Simulation summary

| Compound | Space group | Case | experiment | Functional | Remark | Result |
|---|---|---|---|---|---|---|
| NiCu2In4 | R-3m | on the lattice of NiAu2In4 | - | SevenNet-0 (machine-learned potential) | - | lowest optical phonon at the zone centre (negative if imaginary) 48.88 cm⁻¹ |
| Pb4S2SeTe | Cm | - | - | DFT (PBEsol) | - | density 6.663 g/cm³; mean distance to the nearest neighbour 2.893 Å; lattice constant a 15.52 Å; lattice constant c 9.577 Å; β of the conventional cell 128.0 °; mean distance from the Pb site to its 4 nearest neighbours 2.960 Å |
| KLi2SbS4 | No. 121 | - | - | DFT (r2SCAN) | - | hole mass (harmonic mean over directions) 5.056 m_e |
| cubic perovskite SrFeO3 | No. 221 | - | highest zone-centre phonon 559 cm⁻¹ (cubic perovskite, 300 K, far-infrared ellipsometry) | hybrid DFT (HSE06) | without LO-TO splitting | highest zone-center phonon frequency 534 cm⁻¹ |